Simulation summary

compound  symmetry  system  functional  result  experiment
Co3NiGe4  R3, rhombohedral  (0001) plane strained biaxially by -1.6%  DFT (PBEsol)  energy relative to the unstrained cell 6.348 meV/atom; mean in-plane stress, positive in tension -5.331 GPa  -
GeSiO4  Cmmm  -  PBEsol+U  volume 8.6 Å³/atom  -
B27 TiSi  -  uniaxial strain ∥ [001]: +1.5%  PET-MAD-S 1.6 (machine-learned potential)  volume 15.0 Å³/atom  -
luzonite-type In0.25Ga0.75As  -  -  HSE06@PBE  computed band gap 0.79 eV  In0.25Ga0.75As (alloy, F-43m): band gap = 1.18 eV (film, strained on GaAs, optical measurement)
LuMn4Al8  I4/mmm, tetragonal  -  SevenNet-0 (machine-learned potential)  formation energy -0.36 eV/atom  -
Cd2Zn2S3Se  P3m1, trigonal  (0001) plane strained biaxially by -3%  DFT (PBEsol)  lowest optical phonon at the zone centre (negative if imaginary) 25.68 cm⁻¹  -
ZrNbN2  Imma, orthorhombic  -  DFT (r2SCAN)  computed band gap 0.00 eV  -
K2TaNbO6  P4/mmm, tetragonal  at 2 gigapascals  DFT (PBEsol)  volume 12.6 Å³/atom  -
NbSiC2  P3m1, trigonal  -  PET-OMat-S (machine-learned potential)  shear modulus (Hill average) 77.35 GPa; Young's modulus (Hill average) 203.6 GPa; elastic constant C11 331.9 GPa; elastic constant C12 125.2 GPa; elastic constant C13 88.57 GPa; elastic constant C33 393.3 GPa  -
NiAs-type PtBi  P63/mmc  -  DFT (PBEsol)  volume 22.6 Å³/atom  volume = 22.13 Å³/atom (diffraction)
Ta3N5  Cmcm, orthorhombic  -  TPSS  electron effective mass 0.41 m_e  -
Sr2HfZrO6  Pmm2, orthorhombic  at 12 gigapascals  DFT (PBEsol)  longest distance from O to its first shell of neighbours 2.065 Å; change in volume -6.266 %  -